PBEsol gives TiZrHf$_{2}$N$_{4}$ (space group P2/m) (-1% equibiaxial strain in (001)) a lattice constant a of 5.390 Å, a b of 3.122 Å, a cell parameter along the c axis of 5.485 Å, a mass density of 10.52 g cm⁻³, a nearest-neighbor distance averaged over all atoms of 2.204 Å and a minimum first-shell distance around Ti of 2.197 Å.
PBE gives PdCoFe$_{2}$ (space group P4/mmm) (-1.5% equibiaxial strain in (001)) a lattice constant a of 2.706 Å, a cell parameter along the c axis of 6.874 Å, a mass density of 9.140 g cm⁻³, a nearest-neighbor distance averaged over all atoms of 2.516 Å, a minimum first-shell distance around Co of 2.456 Å and a longest Co bond length in the first coordination shell of 2.706 Å.
PET-MAD-S 1.6 (machine-learned potential) predicts that ordered Zr$_{0.5}$Ti$_{0.5}$Si$_{2}$ (space group F222) (uniaxial strain ∥ [001]: +3%, transverse dimensions constant) has a strain energy per atom of 11.42 meV per atom and a uniaxial stress (tension positive) of 7.608 GPa.
HSE06@PBE gives a two-dimensional crystal of ordered In$_{0.5}$Ga$_{0.5}$S a calculated lowest direct bandgap of 3.074 eV.
r2SCAN predicts that CoNiPBr (space group P3m1) (remark: doubtful: it includes the strain energy of another functional's geometry) has a formation energy of -0.09 eV/atom.
HSE06@PBE predicts that ZrGeSi$_{2}$O$_{8}$ (space group C2/m) (under 8 GPa pressure) has a calculated lowest direct bandgap of 5.234 eV.
optB88-vdW gives MoTaSe$_{4}$ (space group Cm) (+1% equibiaxial strain in (100)) a density of states within about 0.2 eV of the Fermi energy of 0.529 states/eV per atom.
Experiment gives Tl3AsSe3 (R3m) a volume of 28.50 Å³/atom (diffraction). SevenNet-l3i5 (machine-learned potential) gives thallium arsenic selenide (Tl$_{3}$AsSe$_{3}$) (space group R3m) a V/N of 31.7 Å^3/atom.
PET-OMat-S (machine-learned potential) predicts that Sc2In2AlN5 (space group I4mm) (+2.4% uniaxial strain along [001]) has a V/N of 11.8 Å^3/atom.
HSE06 predicts that a sheet of Bi2Sb2SeTe5 has a calculated lowest direct bandgap of 1.426 eV.
PW91 predicts that zhangpeishanite (BaFCl) has a calculated VBM–CBM gap of 5.45 eV.
PBEsol predicts that AlGa$_{3}$PAs$_{3}$ (space group R3m) has a lattice constant a of 3.967 Å, a cell parameter along the c axis of 38.88 Å, a mass density of 4.625 g cm⁻³, a nearest-neighbor distance averaged over all atoms of 2.413 Å, a minimum first-shell distance around Ga of 2.356 Å and a longest Ga bond length in the first coordination shell of 2.452 Å.
PBE gives TaTiN$_{2}$ (space group P3m1) (+0.8% equibiaxial strain in (0001)) a density of states within about 0.2 eV of the Fermi energy of 0.698 states/eV per atom and a mean Fermi velocity ⟨v$_{F}$⟩ of 2.778 10⁵ m/s.
HSE06 gives Ge$_{2}$SbAlTe$_{5}$ (space group P3m1) a calculated VBM–CBM gap of 0.30 eV.
GLLB-SC predicts that Cd$_{3}$SSe$_{2}$ (space group R3) (+3% equibiaxial strain in (0001)) has an effective mass of electrons of 0.12 m₀.
r2SCAN gives Ca3IrNiO7 (space group I4mm) a magnetic moment of 0.15 μ_B/atom.